Computed values

Compound	Symmetry	Case	Theory	Remark	Result	experiment
monoclinic ZrMo$_2$Se$_8$	C2/m	-	r2SCAN+D3(BJ)	-	density of states within about 0.4 eV of the Fermi energy 0.504 states/eV per atom	-
zincblende gallium monoarsenide	F$\bar{4}$3m	-	PBEsol	-	lattice parameter a 5.661 Å; calculated density 5.295 g/cm^3; nearest-neighbor distance averaged over all atoms 2.451 Å; minimum pair distance r$_{min}$ around Ga sites 2.451 Å	a = 5.65 Å (zincblende, 298 K), density 5.32 g/cm³ (zincblende, 300 K)
tetragonal YHf$_2$TaO$_8$	I$\bar{4}$m2	-	HSE06	-	computed minimum direct band gap 4.720 eV; hole eff. mass (directional harmonic avg.) 1.508 m_e	-
tetragonal yttrium oxytelluride (Y$_2$O$_2$Te)	I4/mmm	pressurized to 2.5 GPa	HSE06	-	computed minimum direct band gap 3.131 eV	-
rhombohedral YGaCO	R$\bar{3}$m	-3% strain applied along the [1$\bar{1}$00] axis	r²SCAN	-	frequency of the lowest Γ-point optical mode (negative values denote imaginary frequencies) 90.78 cm-1; one-third of the trace of the high-frequency dielectric tensor 7.472; directionally averaged long-wavelength refractive index 2.733	-
rhombohedral ordered AlP$_{0.4}$As$_{0.2}$Sb$_{0.4}$	R3m	-	HISS+SOC	-	computed bandgap 0.94 eV	-
monoclinic CaY$_3$Pt$_4$Zn$_2$	C2	at the lattice parameters of CaY$_3$Pt$_4$Cd$_2$	r²SCAN	without LO-TO splitting	highest Γ-point phonon frequency 221 cm-1	-
rocksalt lead monotelluride	-	-	SG4	without LO-TO splitting	highest Γ-point phonon frequency 53 cm-1	highest zone-centre phonon 31.69 cm⁻¹ (300 K, zone-centre TO phonon)
tetragonal Ru$_2$Rh$_3$Al$_5$	P4/mmm	-	r²SCAN	-	density of states within about 0.2 eV of the Fermi energy 0.297 states/eV per atom	-
hexagonal Mn$_2$Ge	P6$_3$/mmc	+1% biaxial strain in (0001), no Poisson relaxation	OFR2	-	net magnetization 1.50 μB/atom	-
C38-type manganese aluminum germanide	-	-2% strain applied along the [001] axis	AM05	-	net magnetization 0.68 μB/atom	unstrained MnAlGe (Cu2Sb type, P4/nmm): saturation moment per atom 0.567 μB
monoclinic CoNiTe$_4$	P2/m	-	r2SCAN+rVV10	-	density of states within about 0.4 eV of the Fermi energy 0.406 states/eV per atom	-
trigonal MgLaAg$_2$Hg$_2$	P$\bar{3}$m1	-	HISS	without LO-TO splitting	highest Γ-point phonon frequency 186 cm-1	-
tetragonal MoCuAl$_2$	P4/mmm	-	r²SCAN	-	net magnetization 0.16 μB/atom	-
rhombohedral RaSrBr$_4$	R$\bar{3}$m	-	LDA	-	computed bandgap 3.71 eV	-
rhombohedral Cr$_3$Co$_4$Zn	R$\bar{3}$m	-	r2SCAN+rVV10	-	volume per atom 11.2 Å³/atom	-
tetragonal PdNi$_2$Al	P4/mmm	pressurized to 5 GPa	r²SCAN	-	volume per atom 11.9 Å³/atom	-
trigonal ZrHf$_2$SSe$_5$	P3m1	-	r2SCAN+rVV10	-	lattice parameter a 3.746 Å; lattice constant c 18.43 Å; calculated density 6.487 g/cm^3; nearest-neighbor distance averaged over all atoms 2.648 Å; shortest Hf nearest-neighbour distance 2.667 Å; maximum first-shell bond length around hafnium 2.667 Å	-
AlGa2PAs2	I-4m2	-	r2SCAN+D3(BJ)	-	computed minimum direct band gap 1.860 eV	-
hexagonal HfZrSnC	P$\bar{6}$m2	-	PBEsol	-	frequency of the lowest Γ-point optical mode (negative values denote imaginary frequencies) 59.41 cm-1; e-ph resistivity at 300 K (I ∥ ab) 14.06 μΩ-cm; phonon-limited electrical resistivity ρ$_c$ at 300 K 39.94 μΩ-cm; λ$_{ep}$ 0.393; mean free path of electrons at 300 K 9.121 nm	-
orthorhombic LiTlCl$_2$	Cmcm	-	HSE06	-	computed minimum direct band gap 4.677 eV; hole eff. mass (directional harmonic avg.) 1.045 m_e; isotropic shear modulus μ (Hill approximation) 7.68 GPa; E$_{Hill}$ 20.54 GPa; Poisson's ratio from the Hill-averaged bulk and shear moduli 0.338; aggregate compressional wave velocity V$_P$ 2.658 km s⁻¹	-
tetragonal Ru$_4$RhAl$_5$	P4/mmm	-	optB88-vdW	-	formation enthalpy -0.75 eV per atom	-
cubic BaY$_3$Pd	Pm$\bar{3}$m	-	PET-OMAD-S (machine-learned potential)	without LO-TO splitting	highest Γ-point phonon frequency 195 cm-1	-
rhombohedral ordered Mg$_{0.25}$Cd$_{0.25}$Zn$_{0.5}$S	R3m	-	PBEsol	-	hole eff. mass (directional harmonic avg.) 0.502 m_e; isotropic shear modulus μ (Hill approximation) 23.48 GPa; E$_{Hill}$ 63.06 GPa; c$_{11}$ 99.57 GPa; c$_{12}$ 51.50 GPa	-
orthorhombic ordered Cd$_{0.75}$Zn$_{0.25}$Te$_{0.75}$S$_{0.25}$	Pmm2	-	HSE06	-	calculated density 5.489 g/cm^3; nearest-neighbor distance averaged over all atoms 2.633 Å; lattice parameter a 4.409 Å; b 8.997 Å; lattice constant c 6.235 Å; mean S–neighbor distance (4 nearest neighbors) 2.536 Å	-
Pb2AuI7	P-1	-	r²SCAN	-	volume per atom 41.0 Å³/atom	-
orthorhombic ordered Na$_{0.8}$Cs$_{0.2}$I	Immm	-	HSE06	-	frequency of the lowest Γ-point optical mode (negative values denote imaginary frequencies) -35.40 cm-1	-
monoclinic Al$_4$N$_3$P	Pm	-	PBEsol	-	bulk elastic modulus 153 GPa	-
trigonal In$_3$Al$_3$P$_2$Sb$_4$	P3m1	at the lattice parameters of Ga$_3$Al$_3$P$_2$Sb$_4$	r²SCAN	doubtful: the gap is so narrow that the bands may be crossed or inverted	computed bandgap 0.11 eV	-
rhombohedral AlB$_3$N$_3$As	R3m	-	HISS+SOC	-	density of states within about 0.2 eV of the Fermi energy 0.077 states/eV per atom	-
CaNiGa6	P4/mmm	on the lattice of CaAuGa6	MS1	-	computed bandgap 0.00 eV	-
antiferrodistortive strontium titanium oxide	-	+2% strain applied along the [100] axis	r²SCAN	-	strain energy E$_s$ 4.103 meV atom⁻¹; σ$_{uniaxial}$ (tensile > 0) 5.529 GPa	-